First-principles data

formula  space group  case  experimental value  functional  volume per atom [Å3/atom]
C1 Mo1 Nb1 Si1  P3m1  P3m1 ordered phase, 14% dissimilar pairs  -  AM05  12.9
rock-salt gallium(III) nitride  -  -  GaN (P63mc): volume 11.52 Å³/atom (diffraction)  PBE  9.7